1. monoclinic ZrSnS2Se2 (C2, monoclinic), +1.5% uniaxial strain parallel to [010]: DFT-r2SCAN computed bandgap energy 1.3 eV
2. trigonal Cd6SSe5 (P3m1, trigonal): DFT-r2SCAN computed bandgap energy 1.1 eV
3. tetragonal AgCoO2 (P4/mmm, tetragonal), pressure: 8 GPa: DFT-PBE (remark: not the ground state) computed bandgap energy 0.0 eV
4. orthorhombic CoPdB (Fmmm, orthorhombic), same cell size and shape as CoNiB: DFT-PBEsol computed bandgap energy 0.0 eV
5. rhombohedral Sb2S3 (R-3m, rhombohedral), +1.5% biaxial strain in (0001), no Poisson relaxation: DFT-HSE06 computed bandgap energy 0.6 eV; vs experimental value: unstrained Sb2S3 (orthorhombic stibnite, Pnma): band gap = 1.7 eV (single crystal, optical absorption)
6. orthorhombic W2SSe3 (Pmn21, orthorhombic), shear strain of +5.4% between the [100] and [010] directions: HSE06@PBE (remark: doubtful: the k-points may have missed a band edge, or a crossing of bands) computed bandgap energy 1.4 eV
7. orthorhombic AgTlTe (Pnma, orthorhombic), (001) in-plane biaxial strain of +0.8%: HSE06@PBE computed bandgap energy 1.1 eV
8. TaWMo (Fmm2), +1.5% uniaxial strain along [100]: LAK computed bandgap energy 0.0 eV
9. cubic Sr2HfFeO6 (Fm-3m, cubic), +1.6% biaxial strain in (001), no Poisson relaxation: AM05 computed bandgap energy 0.0 eV
10. monoclinic HfMoO5 (C2, monoclinic), pressure: 4 GPa: DFT-PBE computed bandgap energy 1.9 eV
11. tetragonal GeSiO4 (I-4, tetragonal), (001) in-plane biaxial strain of -1%: optB88-vdW computed bandgap energy 4.5 eV
12. diamond (C), -3% uniaxial strain parallel to [001]: HSE06@PBE computed bandgap energy 4.4 eV; vs experimental value: unstrained C (diamond, Fd-3m): band gap = 5.4 eV (300 K)
13. La5YO9 (R3): LAK computed bandgap energy 4.4 eV
14. GaP, sheet: DFT-PBE computed bandgap energy 1.2 eV
15. orthorhombic Co2NiCu (Pmm2, orthorhombic), (001) in-plane biaxial strain of -3.6%: PW91 computed bandgap energy 0.0 eV
16. cubic Sr2GaSbO6 (Fm-3m, cubic), (110) in-plane biaxial strain of -1%: rSCAN computed bandgap energy 1.9 eV; vs experimental value: unstrained Sr2GaSbO6 (B-site ordered tetragonal double perovskite, I4/m): band gap = 3.83 eV (powder, 300 K, diffuse reflectance)
17. PbSb2O6-type CaSb2O6 (P-31m, trigonal): WC computed bandgap energy 2.7 eV; vs experimental value: band gap = 5.0 eV (powder, optical)
18. rhombohedral AlF3, (0001) in-plane biaxial strain of +1%: HSE06@PBE computed bandgap energy 10.1 eV; vs experimental value: unstrained AlF3 (R-3c): band gap = 11.0 eV (approximate value)
19. zinc-blende ZnTe, (001) in-plane biaxial strain of -1%: DFT-PBE computed bandgap energy 1.1 eV; vs experimental value: unstrained ZnTe (F-43m): band gap = 2.26 eV
20. WO3 (Pm-3m), -2.4% uniaxial strain along [111]: GW (G0W0@PBEsol) computed bandgap energy 1.1 eV; vs experimental value: unstrained WO3 (P21/c): band gap = 2.8 eV (approximate)
21. tetragonal Pb3SnTi2O9 (P4mm, tetragonal): DFT-HSE06 computed bandgap energy 2.9 eV
22. BaPbHf2O6 (P4/mmm), +3.6% shear strain between [100] and [001]: HSE06@PBE computed bandgap energy 4.8 eV
23. orthorhombic Ga2BAs3 (Imm2, orthorhombic), (010) in-plane biaxial strain of -2%: HSE06@PBE computed bandgap energy 1.0 eV
24. orthorhombic BaPbTi2O6 (Pmm2, orthorhombic), (100) in-plane biaxial strain of +1.5%: DFT-HSE06 computed bandgap energy 3.6 eV